Simulation summary

Compound & Space group & Case & Method & Remark & Result & experiment \\
\hline
stannite CuZn2GaSe4 & I-42m & - & DFT-r2SCAN & - & lattice thermal conductivity along the most conductive direction at 300 K (BTE, r2SCAN) 9.94 W/m-K; relative increase in r²SCAN κ_lat at T = 300 K on removing phonon-isotope scattering 1.72 % & - \\
AlBiO3 & Pcca, no. 54 & - & DFT-r2SCAN & - & lattice thermal conductivity along the most conductive direction at 300 K (BTE, r2SCAN) 5.85 W/m-K & - \\
SnGa4Sb2Te & I-42m, no. 121 & - & r2SCAN+rVV10 & - & lattice thermal conductivity along the most conductive direction at 300 K (BTE, r2SCAN) 14.90 W/m-K & - \\
β-NaFeO2-type InLiS2 & - & - & r2SCAN+rVV10 & - & lattice thermal conductivity along the most conductive direction at 300 K (BTE, r2SCAN) 7.29 W/m-K & - \\
SnZr3O8 & P1, no. 1 & temperature: 300, grain: 20 & DFT-r2SCAN & - & lattice thermal conductivity along the most conductive direction at 300 K (BTE, r2SCAN) 7.17 W/m-K; κ_L (avg., isotopically pure, 300 K, r2SCAN-BTE) 6.61 W/m-K; proportion of heat-carrying phonon scattering due to four-phonon interactions in an r2SCAN BTE calculation at 300 K 3.7 %; Λ at κ_cum/κ_L = 0.5 (r2SCAN phonon BTE, 300 K) 32.7 nm; lattice contribution to the thermal conductivity along a at 300 K (Boltzmann transport, r2SCAN functional) 7.12 W/m-K; BTE-calculated b-direction phonon thermal conductivity κ_ph at 300 K in r2SCAN 6.51 W/m-K & - \\
Zn2GeS4 & I-42m, no. 121 & - & r2SCAN+rVV10 & - & lattice thermal conductivity along the most conductive direction at 300 K (BTE, r2SCAN) 16.76 W/m-K & - \\
Ga2Cd3Te6 & C2, no. 5 & - & DFT-r2SCAN & - & lattice thermal conductivity along the most conductive direction at 300 K (BTE, r2SCAN) 2.95 W/m-K & - \\
Zr2TiO6 & P42/mnm & - & DFT-r2SCAN & - & lattice thermal conductivity along the most conductive direction at 300 K (BTE, r2SCAN) 5.05 W/m-K & - \\
ordered ZnTe0.5S0.5 & I-42d, no. 122 & temperature: 300 & r2SCAN+rVV10 & - & lattice thermal conductivity along the most conductive direction at 300 K (BTE, r2SCAN) 14.01 W/m-K; κ_L (avg., isotopically pure, 300 K, r2SCAN-BTE) 14.95 W/m-K; proportion of heat-carrying phonon scattering due to four-phonon interactions in an r2SCAN BTE calculation at 300 K 19.3 %; Λ at κ_cum/κ_L = 0.5 (r2SCAN phonon BTE, 300 K) 202.3 nm; lattice contribution to the thermal conductivity along a at 300 K (Boltzmann transport, r2SCAN functional) 14.01 W/m-K; BTE-calculated b-direction phonon thermal conductivity κ_ph at 300 K in r2SCAN 14.01 W/m-K & - \\
Cs2CdTe2 & Ibam & - & DFT-r2SCAN & - & lattice thermal conductivity along the most conductive direction at 300 K (BTE, r2SCAN) 0.80 W/m-K & - \\
LiNbO3-type MgTiO3 & R3c & - & DFT-r2SCAN & - & lattice thermal conductivity along the most conductive direction at 300 K (BTE, r2SCAN) 12.75 W/m-K & - \\
wurtzite GaP & P6_3mc, no. 186 & - & DFT-r2SCAN & - & lattice thermal conductivity along the most conductive direction at 300 K (BTE, r2SCAN) 111.19 W/m-K; relative increase in r²SCAN κ_lat at T = 300 K on removing phonon-isotope scattering 10.2 % & - \\
Gd2CaTe4 & C2/m, no. 12 & temperature: 300 & DFT-r2SCAN & without scattering by spins & lattice thermal conductivity along the most conductive direction at 300 K (BTE, r2SCAN) 3.59 W/m-K; κ_L (avg., isotopically pure, 300 K, r2SCAN-BTE) 2.54 W/m-K; lattice contribution to the thermal conductivity along a at 300 K (Boltzmann transport, r2SCAN functional) 2.23 W/m-K; BTE-calculated b-direction phonon thermal conductivity κ_ph at 300 K in r2SCAN 3.59 W/m-K; κ_L,c(300 K) from DFT (r2SCAN) + phonon BTE 1.88 W/m-K & - \\
MgZn2Se3 & Cmc21 & temperature: 300, grain: 20 & DFT-r2SCAN & - & lattice thermal conductivity along the most conductive direction at 300 K (BTE, r2SCAN) 13.40 W/m-K; κ_L (avg., isotopically pure, 300 K, r2SCAN-BTE) 12.86 W/m-K; proportion of heat-carrying phonon scattering due to four-phonon interactions in an r2SCAN BTE calculation at 300 K 15.0 %; Λ at κ_cum/κ_L = 0.5 (r2SCAN phonon BTE, 300 K) 173.2 nm; lattice contribution to the thermal conductivity along a at 300 K (Boltzmann transport, r2SCAN functional) 11.34 W/m-K; BTE-calculated b-direction phonon thermal conductivity κ_ph at 300 K in r2SCAN 12.31 W/m-K & MgZn2Se3 (alloy, P63mc): thermal conductivity = 2.287 W/(m K) (295 K, photopyroelectric calorimetry) \\
Ca2SeBr2 & P-3m1, no. 164 & - & r2SCAN+rVV10 & - & lattice thermal conductivity along the most conductive direction at 300 K (BTE, r2SCAN) 5.35 W/m-K & - \\
ordered BeSnAs0.5P1.5 & C2, no. 5 & - & r2SCAN+rVV10 & - & lattice thermal conductivity along the most conductive direction at 300 K (BTE, r2SCAN) 30.43 W/m-K & - \\
chalcopyrite AlCuSe2 & - & - & DFT-r2SCAN & - & lattice thermal conductivity along the most conductive direction at 300 K (BTE, r2SCAN) 6.04 W/m-K; relative increase in r²SCAN κ_lat at T = 300 K on removing phonon-isotope scattering 0.8 % & - \\
PrAsTe & Pnma, no. 62 & - & DFT-r2SCAN & - & lattice thermal conductivity along the most conductive direction at 300 K (BTE, r2SCAN) 6.35 W/m-K & - \\
orthorhombic ScPrO3 & - & - & DFT-r2SCAN & - & lattice thermal conductivity along the most conductive direction at 300 K (BTE, r2SCAN) 5.97 W/m-K & - \\
ordered MgSn0.5Ge0.5P2 & I-4, no. 82 & - & DFT-r2SCAN & - & lattice thermal conductivity along the most conductive direction at 300 K (BTE, r2SCAN) 19.20 W/m-K & - \\
Na2Zn2Si2O7 & Ama2 & - & DFT-r2SCAN & - & lattice thermal conductivity along the most conductive direction at 300 K (BTE, r2SCAN) 2.98 W/m-K & - \\
Rb2SiAs2 & Ibam & - & DFT-r2SCAN & - & lattice thermal conductivity along the most conductive direction at 300 K (BTE, r2SCAN) 2.44 W/m-K & - \\
zinc-blende GaN & F-43m, no. 216 & - & DFT-r2SCAN & - & lattice thermal conductivity along the most conductive direction at 300 K (BTE, r2SCAN) 224.07 W/m-K & - \\
LaCuSe2 & P21/c & - & DFT-r2SCAN & - & lattice thermal conductivity along the most conductive direction at 300 K (BTE, r2SCAN) 1.40 W/m-K & - \\